Crystal  Symmetry  Method  Volume [Å³ per atom]  experiment
ScSi2  Cmcm  r²SCAN+D3(BJ)  16  ScSi2 (P6/mmm): volume 14.97 Å³/atom (diffraction)
Mg2ZrTiN4  P2/m  SevenNet-0 (machine-learned potential)  11  -